We ran PBEsol, at 300 K with vibrations on chalcopyrite CuBS2 and found that its vibrationally corrected PBEsol equilibrium volume at 300 K is 13.92 Å3/atom.
When Ba3AsI3 [I4132] is calculated with PBEsol, at 300 K with vibrations, the vibrationally corrected PBEsol equilibrium volume at 300 K is 45.56 Å3/atom.
We ran PBEsol, at 300 K with vibrations on RhNbO4 [Imma] and found that its vibrationally corrected PBEsol equilibrium volume at 300 K is 10.82 Å3/atom.
We ran PBEsol, at 300 K with vibrations on LuThPd2 [Amm2] and found that its vibrationally corrected PBEsol equilibrium volume at 300 K is 22.23 Å3/atom.
When Sc2Ti2B5C [P-3m1] is calculated with PBEsol, at 300 K with vibrations, the vibrationally corrected PBEsol equilibrium volume at 300 K is 10.23 Å3/atom.
When calcium metaborate (CaB2O4) [C2/c] is calculated with PBEsol, at 300 K with vibrations, the vibrationally corrected PBEsol equilibrium volume at 300 K is 11.09 Å3/atom. When CaB2O4 (Pccn) is measured, the volume is 10.35 Å³/atom (diffraction).
We ran PBEsol, at 300 K with vibrations on GdTa2BeB5 [P63/mmc] and found that its vibrationally corrected PBEsol equilibrium volume at 300 K is 10.21 Å3/atom.
We ran PBEsol, at 300 K with vibrations on ZnGa2GeN4 [I-4] and found that its vibrationally corrected PBEsol equilibrium volume at 300 K is 11.42 Å3/atom.
We ran PBEsol, at 300 K with vibrations on BiMg2AlO6 [R3] and found that its vibrationally corrected PBEsol equilibrium volume at 300 K is 10.81 Å3/atom.
We ran PBEsol, at 300 K with vibrations on scandium vanadate (ScVO4) [Cmcm] and found that its vibrationally corrected PBEsol equilibrium volume at 300 K is 13.03 Å3/atom. As measured, ScVO4 (I41/amd) has a volume of 11.79 Å³/atom (296 K, diffraction).
We ran PBEsol, at 300 K with vibrations on orthorhombic calcium hafnate and found that its vibrationally corrected PBEsol equilibrium volume at 300 K is 12.70 Å3/atom.
When magnesium chromate (MgCrO4) [Cmcm] is calculated with PBEsol, at 300 K with vibrations, the vibrationally corrected PBEsol equilibrium volume at 300 K is 12.32 Å3/atom. Experimentally, it has a volume of 11.78 Å³/atom (diffraction).
We ran PBEsol, at 300 K with vibrations on K3Ni6Ge2P4 [Cm] and found that its vibrationally corrected PBEsol equilibrium volume at 300 K is 19.53 Å3/atom.
When ZnAu2RhO4 [P2/m] is calculated with PBEsol, at 300 K with vibrations, the vibrationally corrected PBEsol equilibrium volume at 300 K is 12.41 Å3/atom.
When calcite-type gallium borate [R-3c] is calculated with PBEsol, at 300 K with vibrations, the vibrationally corrected PBEsol equilibrium volume at 300 K is 8.70 Å3/atom. Measurements on it find a volume of 8.53 Å³/atom (100 K, diffraction).
When Ba2B7O8N3 [C2] is calculated with PBEsol, at 300 K with vibrations, the vibrationally corrected PBEsol equilibrium volume at 300 K is 12.74 Å3/atom.
When magnesium perchlorate (Mg(ClO4)2) [P21/c] is calculated with PBEsol, at 300 K with vibrations, the vibrationally corrected PBEsol equilibrium volume at 300 K is 13.56 Å3/atom. As measured, it has a volume of 12.82 Å³/atom (296 K, diffraction).
When Th3RuPt2Al3 [P-62m] is calculated with PBEsol, at 300 K with vibrations, the vibrationally corrected PBEsol equilibrium volume at 300 K is 20.67 Å3/atom.
We ran PBEsol, at 300 K with vibrations on Na3AgO2 [Ibam] and found that its vibrationally corrected PBEsol equilibrium volume at 300 K is 14.87 Å3/atom. In experiments on it, the volume is 14.68 Å³/atom (diffraction).
We ran PBEsol, at 300 K with vibrations on TiSnS3 [Pnma] and found that its vibrationally corrected PBEsol equilibrium volume at 300 K is 20.86 Å3/atom.
When Sc4Pt7Ga6 [Im-3m] is calculated with PBEsol, at 300 K with vibrations, the vibrationally corrected PBEsol equilibrium volume at 300 K is 16.31 Å3/atom.
When magnesium metaborate (MgB2O4) [Ama2] is calculated with PBEsol, at 300 K with vibrations, the vibrationally corrected PBEsol equilibrium volume at 300 K is 8.17 Å3/atom.
When Cs3SnF5 [Pm] is calculated with PBEsol, at 300 K with vibrations, the vibrationally corrected PBEsol equilibrium volume at 300 K is 25.83 Å3/atom.
When ordered Hf0.5Ti0.5B2 [P6/mmm] is calculated with PBEsol, at 300 K with vibrations, the vibrationally corrected PBEsol equilibrium volume at 300 K is 9.15 Å3/atom.